| Formula | Space group | System | Functional | Work function [eV] | experiment |
|---|---|---|---|---|---|
| orthorhombic C | Fmmm, #69 | sheet, 2 layers | LAK | 4.24 | C (graphene, P63/mmc): work function = 4.6 eV (monolayer) |